Calculated properties

| Formula | Symmetry | System | Method | Result | observed |
|---|---|---|---|---|---|
| CaCr2As2O10 | Fddd | - | PBE+U | cell parameter a 7.446 Å; b-axis length 11.76 Å; c lattice constant 16.77 Å | - |
| VCuCl2F | C2/m | at 4.5 GPa | r2SCAN | cell parameter a 7.883 Å; b-axis length 6.629 Å; c lattice constant 6.588 Å; ρ_calc 4.119 g/cm3; average nearest-neighbor distance 2.213 Å; minimum first-shell coordination distance d_min of Cu 2.374 Å | - |
| Co2RhNiP2 | P-62m | at 5 GPa | PBE | cell parameter a 6.006 Å; c lattice constant 6.561 Å; ρ_calc 8.297 g/cm3; average nearest-neighbor distance 2.263 Å; minimum first-shell coordination distance d_min of Co 2.338 Å; maximum first-shell Co–neighbour separation r_max 2.909 Å | - |
| Fe2Pt3Ni3 | P4mm | - | PBEsol | cell parameter a 3.748 Å; c lattice constant 7.160 Å; ρ_calc 14.41 g/cm3; average nearest-neighbor distance 2.518 Å; minimum first-shell coordination distance d_min of Pt 2.547 Å; maximum first-shell Pt–neighbour separation r_max 2.751 Å | - |
| Ni2Ge3 | P-3m1 | - | PBE | cell parameter a 4.007 Å; c lattice constant 5.448 Å; ρ_calc 7.349 g/cm3; average nearest-neighbor distance 2.500 Å | - |
| In5Ga3Se6S2 | P3m1 | +0.8% uniaxial strain along [0001] | PBE+D3(BJ) | cell parameter a 3.887 Å; c lattice constant 32.95 Å; ρ_calc 5.088 g/cm3; average nearest-neighbor distance 2.555 Å; minimum first-shell coordination distance d_min of Ga 2.453 Å; maximum first-shell Ga–neighbour separation r_max 2.626 Å | - |
| Al2SeS | P-6m2 | -1.2% biaxial strain in the (0001) plane | PBE+D3(BJ) | cell parameter a 3.593 Å; c lattice constant 16.08 Å; ρ_calc 3.047 g/cm3; average nearest-neighbor distance 2.370 Å; minimum first-shell coordination distance d_min of S 2.324 Å; maximum first-shell S–neighbour separation r_max 2.324 Å | - |
| Si2C3 | R3m | at 9 GPa | PBEsol | cell parameter a 2.767 Å; c lattice constant 40.55 Å; ρ_calc 3.417 g/cm3; average nearest-neighbor distance 1.719 Å; minimum first-shell coordination distance d_min of Si 1.754 Å; maximum first-shell Si–neighbour separation r_max 1.933 Å | - |
| WReSnSe6 | Cm | +1% biaxial strain in the (001) plane | PBE+D3(BJ) | cell parameter a 12.12 Å; b-axis length 3.210 Å; c lattice constant 10.48 Å; ρ_calc 8.175 g/cm3; average nearest-neighbor distance 2.582 Å; minimum first-shell coordination distance d_min of W 2.540 Å | - |
| TaNb4N5 | Cm | -2% uniaxial strain along [001] | r2SCAN | cell parameter a 7.727 Å; b-axis length 2.963 Å; c lattice constant 9.836 Å; ρ_calc 9.635 g/cm3; average nearest-neighbor distance 2.190 Å; minimum first-shell coordination distance d_min of N 2.178 Å | - |
| Sr3CrN3 | P63/m | at 10 GPa | PBE | cell parameter a 7.439 Å; c lattice constant 5.085 Å; ρ_calc 4.864 g/cm3; average nearest-neighbor distance 2.087 Å; minimum first-shell coordination distance d_min of Sr 2.589 Å; maximum first-shell Sr–neighbour separation r_max 3.085 Å | Sr3CrN3 (P63/m) at ambient pressure: a = 7.724, c = 5.249 Å (single crystal, single-crystal X-ray diffraction) |
| L21 NbFe2Al | - | - | PBE | cell parameter a 5.907 Å; ρ_calc 7.462 g/cm3; average nearest-neighbor distance 2.558 Å; minimum first-shell coordination distance d_min of Al 2.558 Å; maximum first-shell Al–neighbour separation r_max 2.558 Å | - |
| CaGa2As2 | R-3m | +1% uniaxial strain along [11-20] | PBE | cell parameter a 4.042 Å; c lattice constant 25.15 Å; ρ_calc 4.584 g/cm3; average nearest-neighbor distance 2.613 Å; minimum first-shell coordination distance d_min of As 2.550 Å; maximum first-shell As–neighbour separation r_max 2.563 Å | unstrained CaGa2As2 (trigonal): density = 4.793 g/cm³ (200 K, calculated from X-ray cell) |
| InGaTe2 | I222 | - | PBE | cell parameter a 7.006 Å; b-axis length 8.395 Å; c lattice constant 8.490 Å; ρ_calc 5.849 g/cm3; average nearest-neighbor distance 2.911 Å | - |
| Hf2TaNbC4 | P4/mmm | - | PBE | cell parameter a 3.222 Å; c lattice constant 9.113 Å; ρ_calc 11.91 g/cm3; average nearest-neighbor distance 2.264 Å | - |
| Ba3SrNb2O9 | P-3m1 | +3% biaxial strain in the (0001) plane | PBE | cell parameter a 6.188 Å; c lattice constant 7.494 Å; ρ_calc 5.543 g/cm3; average nearest-neighbor distance 2.204 Å; minimum first-shell coordination distance d_min of Sr 2.436 Å; maximum first-shell Sr–neighbour separation r_max 2.436 Å | - |
| ZrMoP2 | Imm2 | - | PBEsol | cell parameter a 3.247 Å; b-axis length 3.405 Å; c lattice constant 11.55 Å; ρ_calc 6.481 g/cm3; average nearest-neighbor distance 2.492 Å; minimum first-shell coordination distance d_min of P 2.431 Å | - |
| ZrNbCN | R3m | -1% biaxial strain in the (0001) plane | PBEsol | cell parameter a 3.154 Å; c lattice constant 15.78 Å; ρ_calc 7.700 g/cm3; average nearest-neighbor distance 2.223 Å; minimum first-shell coordination distance d_min of Zr 2.260 Å; maximum first-shell Zr–neighbour separation r_max 2.288 Å | - |
| VOCl | - | 2D form | PBEsol | cell parameter a 3.275 Å; b-axis length 3.830 Å; average nearest-neighbor distance 2.079 Å; thickness excluding van der Waals radii 4.967 Å | - |
| Ga5N2Sb3 | Imm2 | at 3 GPa | r2SCAN | cell parameter a 3.163 Å; b-axis length 22.56 Å; c lattice constant 5.116 Å; ρ_calc 6.751 g/cm3; average nearest-neighbor distance 2.283 Å; mean bond length between the Sb site and its 4 nearest neighbours 2.825 Å | - |
| FePd | R-3m | - | PBE | cell parameter a 2.716 Å; c lattice constant 13.06 Å; ρ_calc 9.691 g/cm3; average nearest-neighbor distance 2.682 Å | - |
| SnSi2Ge3 | Imm2 | +2.4% biaxial strain in the (001) plane | PBE | cell parameter a 4.194 Å; b-axis length 12.58 Å; c lattice constant 5.704 Å; ρ_calc 4.335 g/cm3; average nearest-neighbor distance 2.487 Å; minimum first-shell coordination distance d_min of Sn 2.645 Å | - |
| RbKCa2F6 | Fm-3m | - | r2SCAN | cell parameter a 8.886 Å; ρ_calc 3.017 g/cm3; average nearest-neighbor distance 2.406 Å; minimum first-shell coordination distance d_min of K 3.142 Å; maximum first-shell K–neighbour separation r_max 3.142 Å | - |
| WMo3N4 | P2/m | - | PBE | cell parameter a 4.946 Å; b-axis length 2.858 Å; c lattice constant 5.715 Å; ρ_calc 10.85 g/cm3; average nearest-neighbor distance 2.175 Å; conventional unit cell angle β 90.03 degrees | - |